DFT results

Task: estimate the G₀W₀@HSE06 result for Bi$_{2}$CdS$_{4}$ in C2/m, #12 (at the r2SCAN+rVV10 geometry).
Answer: theoretical band gap 2.1 eV

Q: What does r²SCAN0 give for In$_{4}$(P$_{2}$S$_{6}$)$_{3}$ in P2$_{1}$/c, #14?
A: The theoretical band gap is 3.5 eV.

Task: estimate the G₀W₀@HSE06 result for KSb in P2$_{1}$/c, #14 (at the r2SCAN+rVV10 geometry).
Answer: theoretical band gap 1.6 eV
As measured, KSb (P21/c) has a band gap of 0.9 eV.

Task: estimate the HSE result for SrB$_{6}$ in Pm$\bar{3}$m, #221.
Answer: theoretical band gap 0.4 eV
Measurements on it find a band gap of 1.15 eV (cubic hexaboride, single crystal, ARPES).

Q: What does B3LYP give for PrB$_{6}$ in Pm$\bar{3}$m, #221 (remark: 4f levels left out)?
A: The theoretical band gap is 0.0 eV.

Q: What does B3LYP give for Na$_{2}$In$_{2}$SiS$_{6}$ in Cc, #9 (single point on the r2SCAN geometry)?
A: The theoretical band gap is 3.7 eV.
Experimentally, it has a band gap of 3.27 eV (monoclinic).

Q: What does r²SCAN with spin-orbit coupling give for defect chalcopyrite ZnIn$_{2}$Te$_{4}$ (at the r2SCAN+rVV10 geometry)?
A: The theoretical band gap is 1.1 eV.
In experiments on it, the band gap is 1.4 eV (indirect, photoconductivity).

Task: estimate the GGA-PBE result for Na$_{2}$Ti$_{2}$As$_{2}$O in I4/mmm, #139.
Answer: theoretical band gap 0.0 eV

Task: estimate the HSE result for ilmenite FeTiO$_{3}$.
Answer: theoretical band gap 2.4 eV

Task: estimate the PBE+D3 result for HgIn2Se4 in I-4.
Answer: theoretical band gap 0.6 eV
Measurements on it find a band gap of 1.45 eV.

Task: estimate the revTPSS result for AlI$_{3}$ in P2$_{1}$/c, #14 (remark: it relaxed far from the starting structure).
Answer: theoretical band gap 3.7 eV

Q: What does r²SCAN+D3 give for Rb$_{5}$Li$_{6}$B$_{11}$O$_{22}$ in C2, #5?
A: The theoretical band gap is 5.1 eV.

Task: estimate the BEEF-vdW result for joegoldsteinite (MnCr$_{2}$S$_{4}$).
Answer: theoretical band gap 0.9 eV

Q: What does HSE give for Sm2Mn3Sb4S12 in C2/m (on the r2SCAN structure) (remark: 4f levels left out)?
A: The theoretical band gap is 1.7 eV.
Experimentally, Sm2Mn3Sb4S12 (C2/m) has an optical gap of 1.5 eV.

Q: What does B3LYP give for pyrite-type OsS2 in Pa-3 (on the r2SCAN structure)?
A: The theoretical band gap is 1.2 eV.
When OsS2 (Pa-3) is measured, the optical gap is 2.0 eV (298 K).

Task: estimate the r²SCAN result for tetragonal MgF$_{2}$.
Answer: theoretical band gap 8.0 eV
Experimentally, it has an optical gap of 11.8 eV (single crystal).